AsTe (space group #225) | rev-vdW-DF2 | electronic density of states near the Fermi level (within about 0.2 eV) 0.570 states/eV per atom | ⟨v$_{F}$⟩ 14.43 10⁵ m/s
S (space group #152) | PBE (remark: doubtful) | directionally averaged hole effective mass (harmonic mean) 2.504 m₀
HgZnSSe (space group #156) | Stillinger-Weber (force field) | V/N 24.0 Å³ per atom
Ta-W-Co compound TaWCo$_{6}$ (space group #187) | PBE | V/N 11.8 Å³ per atom
CdAgCu (space group Imma), -1% biaxial strain in the (010) plane | PBEsol | V/N 16.3 Å³ per atom
Hf$_{3}$TiSSe$_{7}$, isolated sheet | PBEsol | IP 5.36 eV
Cu-In compound Cu$_{3}$In$_{5}$ (space group #6), -1.5% biaxial strain parallel to (001), zero out-of-plane strain | PBE | electronic density of states near the Fermi level (within about 0.2 eV) 0.333 states/eV per atom
W3MoO12 (space group Pmm2), +1.6% uniaxial strain along [010] | PBE | total energy per atom referenced to zero strain 2.345 meV/atom | σ (uniaxial, tension positive) 3.364 GPa
Ge$_{4}$TeSe$_{3}$ (space group #160), at 8 GPa | PET-OMAD-S (machine-learned potential) | V/N 20.5 Å³ per atom
PbCr2O4 (space group Ama2) | PBE+U | V/N 16.7 Å³ per atom
titanium niobium oxide TiNbO$_{4}$ (space group #119), +1.6% strain along [110], no Poisson relaxation | WC | total magnetic moment per atom 0.08 μ_B/atom
NaCuCoO2 (space group Pnma) | PBE+U | V/N 12.7 Å³ per atom
PbC3O8 (space group Immm) | PBEsol | computed band-gap energy 0.00 eV
Mg-Pr-Co compound MgPr$_{4}$Co (space group #216) | PBE | unit-cell edge length a 14.09 Å; vs measured: a = 13.995 Å (X-ray diffraction)
fcc Pt, at 3 GPa | EAM (force field) | V/N 14.9 Å³ per atom; vs measured: Pt (Fm-3m) at ambient pressure: volume = 15.09 Å³/atom (diffraction)
Pb2SnRuO6 (lead tin ruthenium oxide) (space group P4/mmm), at 12 gigapascals | r2SCAN | electronic density of states near the Fermi level (within about 0.2 eV) 0.207 states/eV per atom | degree of spin polarisation around E$_{F}$ -90.20 % | maximum site-projected spin moment 1.399 μ_B